Simulation summary

Formula & Space group & System & Functional & Remark & Volume [Å3/atom] & experimental value \\
\hline
CuSi$_2$ & Fm-3m, cubic & - & MACE-MPA-0 (machine-learned potential) & - & 14.8 & - \\
AgAuSn$_8$ & C222, orthorhombic & under biaxial strain of +1% in the (100) plane & BEEF-vdW & doubtful: it relaxed to a cell whose proportions differ from the given one's by over 8% & 27.7 & - \\
fluorite-type Al$_2$Pt & - & uniaxially strained by -2.4% along [001] & LAK & - & 17.2 & unstrained Al2Pt (Fm-3m): volume 17.20 Å³/atom (diffraction) \\
O1-NiO2 & P-3m1 & - & DFT (LDA) & doubtful: it relaxed to a cell whose proportions differ from the given one's by over 8% & 9.2 & - \\